NH4VO3 (#57)
functional: hybrid DFT (HSE06)
electronic permittivity: 3.17
refractive index: 1.78
birefringence: 0.060
reflectance below the gap: 0.079
electronic polarisability: 8.09 Å³ per formula unit
measured: refractive index 1.828 (powder, at 589 nm, least principal value, grain immersion in white light)